First-principles data

[GGA-PBE] ordered Na0.5Li0.5TaO3 in R3, ε = -4.5% along [11-20], all other strain components zero (remark: doubtful): E_strained − E_unstrained = 17.49 meV per atom
[GGA-PBEsol] WP in I4_1md: volume = 14.3 Å³/atom; vs observed: WP (Pnma): volume = 14.39 Å³/atom (diffraction)
[CHGNet 0.3.0 (machine-learned potential)] ordered Si0.5Ge0.5 in P-6m2, ε_biax = +1.6% in the (10-10) plane: volume = 22.4 Å³/atom
[PET-OMAD-S+D3(BJ) (machine-learned potential)] Ga4NPAs2 in Fmm2: energy relative to the ordered I-4 structure = 25.49 meV per atom
[MACE-MPA-0+D3(BJ) (machine-learned potential)] Y2Sc3N5 in C2/m: lowest optical-branch frequency at the BZ center (negative for an imaginary mode) = 176.6 cm-1
[GGA-PBEsol] MoO2 in Fm-3m: largest single-site spin moment (m_max) = 1.785 Bohr magnetons
[GGA-PBE] ordered Mg0.25Zn0.75O in Pm, under 6 GPa pressure: longest O–neighbour distance in the first coordination sphere = 1.993 Å, volume change = -4.253 %
[GGA-PBEsol] ordered W0.5Mo0.5S2, two-dimensional (2D) nanosheet, uniaxially strained in-plane by +1.5%, normal to a shortest lattice vector, remaining dimensions unchanged (remark: doubtful): WF = 5.68 eV